1. Ag2CdSiSe3Te (Cm, monoclinic), at 0.5 GPa: HSE06 a-axis length 8.477 Å, b-axis length 8.314 Å, c-axis length 7.396 Å, density 5.546 g/cm³, average nearest-neighbor distance 2.453 Å, minimum first-shell coordination distance d_min of Te 2.512 Å
2. ZnK2CdF6 (P4/mmm, tetragonal), at 3 GPa: mBEEF cell volume per atom 15 Å³ per atom
3. C8H18N2O4 (C2/m, monoclinic): GLLB-SC computed minimum direct energy gap 8.147 eV
4. SiSb4Te7 (P-3m1, trigonal): optB88-vdW computed minimum direct energy gap 0.245 eV
5. C24H22N2O4 (P-1, triclinic), at 1.5 GPa: rVV10 cell volume per atom 8 Å³ per atom [measured: C24H22N2O4 (P-1) at ambient pressure: volume = 9.49 Å³/atom (293 K, diffraction)]
6. Fr3CuAg2Bi2 (C2/m): PBEsol lowest ω_opt(Γ) (< 0 if imaginary) -28.39 cm⁻¹
7. ZnV2O4 (I41/amd, tetragonal): MACE-MPA-0 (machine-learned potential) cell volume per atom 11 Å³ per atom [measured: ZnV2O4 (Fd-3m): volume = 10.62 Å³/atom (diffraction)]
8. Cu2ZnTiS2Se2 (Ama2, orthorhombic): PBEsol cell volume per atom 20 Å³ per atom
9. GePBr (P63mc, hexagonal): HSEsol computed band gap 0.8 eV
10. Ba5Ga5Sn (P-6m2, hexagonal), +2.4% biaxial strain in the (0001) plane: PBEsol cell volume per atom 31 Å³ per atom
11. Mn4GaGe3 (R3, rhombohedral), +3.6% biaxial strain in the (10-10) plane: BEEF-vdW magnetization M 1.0 μB/atom
12. Nb3W6Ta2Mo (Immm): PBEsol cell volume per atom 16 Å³ per atom
13. Zr4Ni5Au3Sn4 (P-43m, cubic): PBEsol (remark: without LO-TO splitting) highest Γ-point phonon frequency 206 cm⁻¹
14. Sc3CuPt (P2/m, monoclinic): optB88-vdW electronic density of states near the Fermi level (within about 0.2 eV) 0.961 states/eV per atom
15. SrLaCu2Ga12 (I4/mmm): PBEsol electronic density of states near the Fermi level (within about 0.4 eV) 0.251 states/eV per atom
16. Sr2Fe2BiPN (Cm, monoclinic): PBEsol magnetization M 0.0 μB/atom
17. Sn3CuPd2 (R-3c, rhombohedral): WC cell volume per atom 20 Å³ per atom
18. Ag2HfS2Se (C2/m, monoclinic), -1% uniaxial strain along [010]: HSE06 longest Se bond length in the first coordination shell 3.119 Å, ⟨ε⊥⟩ 0.328 %
19. C7H16F3NO3S (P-1, triclinic): r2SCAN+rVV10 (remark: doubtful: the cell isn't fully relaxed) computed minimum direct energy gap 6.707 eV
20. Ag2Cu5 (I4/mmm), started as Immm: EAM (force field) (remark: doubtful: it relaxed to a cell whose proportions differ from the given one's by over 8%) cell volume per atom 13 Å³ per atom
21. C14H12N2O4 (P-1, triclinic), +0.8% biaxial strain in the (001) plane: r2SCAN+D3(BJ) orientationally averaged effective hole mass (harmonic average) 3.739 m₀, E_strained − E_unstrained 0.014 meV per atom, ⟨σ∥⟩ (tension positive) 0.095 GPa
22. CdPb4S5 (I4/mmm, tetragonal): PBEsol cell volume per atom 25 Å³ per atom
23. GeHfO3 (R3m, rhombohedral): rSCAN orientationally averaged effective hole mass (harmonic average) 1.511 m₀
24. C16H8Br2N2O2 (P21/c, monoclinic): HSE06+D3 a-axis length 13.74 Å, b-axis length 4.526 Å, c-axis length 11.88 Å, density 2.013 g/cm³, average nearest-neighbor distance 1.225 Å, angle between the a and c axes of the conventional cell 110.3 ° [measured: a = 13.794, b = 4.462, c = 11.963 Å (single crystal, 298 K, single-crystal X-ray diffraction, on the paper's own axes)]